According to hybrid DFT (HSE06), a (100)-oriented NbFeNiGa surface in #119 (t_film = 5.8 Å) has a work function of 4.16 eV.

At the vdW-DF3-opt1 level, IrRuPt8Ni2Si8 in #6 shows a calculated band gap of 0.00 eV.

According to PBEsol+DMFT, a neutral missing Sc atom in ScCrS3 in #148 (supercell of 30 atoms) has a largest lasting moment of a d shell in the paramagnet of 3.095 μB and a largest instantaneous moment of a d shell of 3.312 μB.

According to DFT (r2SCAN), a (110)-oriented ZrTi4Co surface in #123 (t_film = 8.4 Å) (remark: doubtful) has a mean distance to the nearest neighbour of 2.648 Å, a distance between the film's outermost nuclei of 6.549 Å and a shortest distance between two atoms of 2.467 Å.

According to PBEsol+D3(BJ), a (001)-oriented CdTe surface in #62 (t_film = 15.3 Å) (remark: doubtful: it includes the strain energy of another functional's geometry) has a surface energy of 0.35 J/m².

According to MACE-MPA-0 (machine-learned potential), Cr3Fe in R-3m has a lowest optical phonon at the zone centre (negative if imaginary) of 134.2 cm⁻¹.

According to r²SCAN+rVV10, a (11-20)-oriented In3Ga2As4Sb surface in #160 (t_film = 8.5 Å) has an electron affinity of 3.87 eV.

According to BEEF-vdW, Ti5MoCu2 in #139 (remark: doubtful: it includes the strain energy of another functional's geometry) has a formation energy of -0.05 eV per atom.

At the DFT (PBEsol) level, a (100)-oriented CaNi3Sb2 surface in #12 (t_film = 14.2 Å) shows a work function of 4.10 eV.

At the DFT (PBEsol) level, a (110)-oriented Heusler Co2MnGa surface in #225 (t_film = 8.0 Å) shows a mean distance to the nearest neighbour of 2.401 Å, a distance between the film's outermost nuclei of 6.311 Å and a shortest distance between two atoms of 2.348 Å.

According to hybrid DFT (HSE06), the neutral Ba self-interstitial in BaNb2O6 in #12 (supercell of 27 atoms) has a calculated widest gap near the Fermi level of 2.807 eV and a calculated gap between filled and empty levels of 1.588 eV. Experimentally, undoped BaNb2O6 (C2221) has a band gap of 3.84 eV (powder, diffuse reflectance).

According to PET-OMat-S (machine-learned potential), a Bi substitutional on Hg in zinc-blende HgSe (1 out of 16) has a substitution energy of 0.12 eV.

At the DFT (LDA) level, a Ge substitutional on C in Y2CI2 in #166 (1 out of 7) (remark: doubtful: it includes the strain energy of another functional's geometry) shows a substitution energy of -0.62 eV.

At the DFT (r2SCAN) level, RaBiSbO6 in C2 (remark: doubtful) shows a hole mass (harmonic mean over directions) of 2.528 m_e.

At the DFT (PBEsol) level, La4Cd2Zn2Sb3PO4 in #42 shows an energy of mixing from La2CdZnSb2O2 and La2CdZnP2O2 in the P-4m2 structure of 11.44 meV/atom.

At the r²SCAN+rVV10 level, a (110)-oriented MgPtPdGe surface in #216 (t_film = 4.4 Å) shows a work function of 4.05 eV.

According to DFT (r2SCAN), a slab cut parallel to the (001) plane of HfCrP (~8 Å thick, outermost Hf replaced by Fe) (remark: doubtful) has a density of states within about 0.2 eV of the Fermi level of 0.434 states/eV per atom, a spin polarisation near the Fermi level of 12.90 % and a largest spin moment on one atom of 3.368 μB.

According to r²SCAN+rVV10, Y2FeC2 in #12 has a volume of 15.7 Å³ per atom.

At the DFT (r2SCAN) level, a (100)-oriented orthorhombic LiInS2 surface (t_film = 10.3 Å) shows a surface energy of 0.57 J/m².

At the DFT (r2SCAN) level, a (110)-oriented La2IrPd surface in #225 (t_film = 7.6 Å) shows a surface energy of 0.92 J/m².

At the DFT (PBEsol) level, Y2CuS in #11 shows a density of states within about 0.4 eV of the Fermi level of 0.581 states/eV per atom.

At the hybrid DFT (HSE06) level, a neutral missing Ga atom (site 2 of 2) in GaAlBP3 in #8 (36-atom host supercell, chemical potentials taken from the elemental phases) (remark: doubtful: it includes the strain energy of another functional's geometry) shows a formation energy of 4.87 eV.

According to DFT (PBEsol), a (001)-oriented CeSI surface in #61 (t_film = 7.4 Å) has a surface energy of 0.49 J/m².

At the DFT (PBEsol) level, a (010)-oriented MgBi2O4 surface in #12 (t_film = 5.0 Å) shows an ionization potential of 4.99 eV.